Simulation summary

According to r2SCAN meta-GGA, CdZn3Se4 in P-43m has a calculated least direct gap of 1.56 eV. In experiments on CdZn3Se4 (alloy, F-43m), the band gap is 2.46 eV (film, 15 K, photoluminescence).